First-principles data

CoYCsF6 (P2_1/m) by PBE+U → maximum spin magnetic moment on a single atom 2.750 Bohr magnetons
Zr2LaNaO6 (Imm2) by DFT (r2SCAN) → ΔHf -3.46 eV atom⁻¹
BAl5N6 (R3) by DFT-PBEsol → cell volume per atom 9.7 Å3/atom
SiZrO4 (I-4m2) by rigid-ion Morse (force field) (remark: doubtful: it relaxed to a cell whose proportions differ from the given one's by over 8%) → cell volume per atom 11.7 Å3/atom; vs experiment: SiZrO4 (I41/amd): volume = 10.93 Å³/atom (diffraction)
ordered In0.75Ga0.25Se0.75S0.25 (P3m1), biaxial ε∥ = +1.2%, (0001) plane by r2SCAN+rVV10 → cell volume per atom 27.8 Å3/atom
fluorite-type GeO2 by SevenNet-0 (machine-learned potential) → cell volume per atom 9.3 Å3/atom; vs experiment: GeO2 (P42/mnm): volume = 9.21 Å³/atom (diffraction)
YMgNa3Se4 (P-43m) by DFT-PBE → cell volume per atom 29.3 Å3/atom
Mo2Ba3O7 (I4/mmm) by DFT (LDA) (remark: doubtful: it includes the strain energy of another functional's geometry) → ΔHf -2.85 eV atom⁻¹
ScNi (Pm-3m), biaxial ε∥ = +1.5%, (001) plane by MS2 → ⟨vF⟩ 6.120 10⁵ m/s
SnMgS2 (P4/nmm), under 4 GPa pressure by DFT (LDA) → cell volume per atom 20.3 Å3/atom
MgY4ScRh2 (R-3m) by PET-OMat-S (machine-learned potential) → ΔHf -0.29 eV atom⁻¹
ordered Si0.375Ge0.625 (P-43m) by DFT-PBEsol → cell volume per atom 21.6 Å3/atom
rhombohedral GaLaO3 (R-3c), +2.4% biaxial strain in (0001), no Poisson relaxation by PET-OMAD-S+D3(BJ) (machine-learned potential) → strain-induced change in total energy 15.49 meV/atom, average of the two in-plane principal stresses (tension taken as positive) 8.082 GPa
Tl3I2Br (P-6m2) by GLLB-SC → CBM effective mass 0.31 m₀
Bi2FeSe4, isolated sheet, biaxial in-plane strain ε = +1.5% by MS2 → magnetic moment 0.57 μB per atom
ordered CuGa0.5Al0.5O2 (P-3m1), biaxial ε∥ = +3%, (0001) plane by PBEsol+D3 (remark: without LO-TO splitting) → highest Γ-point phonon frequency 775 1/cm
Na2Br3 (R-3c) by DFT (r2SCAN) → density of states N(E) averaged over approximately EF ± 0.2 eV 0.793 states/eV per atom
AuAg3Mg4 (Im-3m), biaxial ε∥ = -1.5%, (001) plane by vdW-DF → theoretical band gap 0.00 eV
ordered W0.5Mo0.5Se0.75Te1.25 (Pm), [010] axis strained uniaxially by +1% by rev-vdW-DF2 → density of states N(E) averaged over approximately EF ± 0.4 eV 0.318 states/eV per atom, strain-induced change in total energy 0.962 meV/atom, uniaxial stress σ (positive in tension) 0.970 GPa
Ag3Ca3AsP2 (P-62m), P-62m ordering, 44% unlike pairs by PET-OMat-S (machine-learned potential) → total energy minus that of the P-62m configuration in which 67% of pairs are unlike 4.492 meV/atom
α-quartz SiO2 (P3_221), biaxial ε∥ = -0.5%, (0001) plane by PET-OMAD-S+D3(BJ) (machine-learned potential) → cell volume per atom 12.2 Å3/atom; vs experiment: unstrained SiO2 (P3221): volume = 12.56 Å³/atom (diffraction)
ordered Mg0.4Zn0.6O (Cm) by rigid-ion Morse (force field) → minimum optical phonon frequency ω_min at the Γ point (imaginary modes negative) 115.7 1/cm
antiferrodistortive TiSrO3 by HSE06+D3(BJ)-ATM → theoretical band gap 3.47 eV; vs experiment: band gap = 3.26 eV (perovskite, single crystal, 3 K, optical absorption)
Mg8SSe4Te3 (P3m1) by PET-OMat-S (machine-learned potential) → bulk modulus K 40 GPa
AlPtCoTi (Pmmm) by DFT-PBEsol → density of states N(E) averaged over approximately EF ± 0.2 eV 0.745 states/eV per atom, ⟨vF⟩ 3.114 10⁵ m/s, degree of spin polarisation around EF 26.89 %, maximum spin magnetic moment on a single atom 0.858 Bohr magnetons
NiRhCo2P2 (P-62m), [0001] axis strained uniaxially by -1% by DFT-PBE → cell parameter a 6.046 Å, c lattice constant 6.615 Å, calculated density 8.120 g/cm3, average nearest-neighbor distance 2.278 Å, minimum distance from Rh to its nearest neighbors 2.231 Å, d_max from Rh to its first coordination shell 2.379 Å
TaMoS4 (P-6m2) by PBE+D3(BJ) → elastic modulus C33 68.49 GPa, elastic modulus C44 13.67 GPa
MgCdW2O6 (Pmn21) by PET-OMAD-S (machine-learned potential) → cell volume per atom 10.8 Å3/atom
TaSn2Te6 (P-3m1) by PBE+D3(BJ) → cell volume per atom 28.7 Å3/atom
Mn2PI (Cm), [100] axis strained uniaxially by -1% by DFT-PBE (remark: doubtful) → harmonic mean of the directional hole effective masses 0.462 m₀
ordered Si0.5Ge0.5 (R-3m) by GW (G₀W₀@PBEsol) → theoretical band gap 0.93 eV; vs experiment: Si0.5Ge0.5 (alloy, amorphous): optical gap = 1.45 eV (film, hydrogenated a-Si,Ge:H, about 50 at.% Ge, glow discharge, Tauc plot)
Ti3Sr2BaO9 (P4/mmm), +1.6% biaxial strain in (001), no Poisson relaxation by WC → theoretical lowest direct band-gap energy E_dir 2.023 eV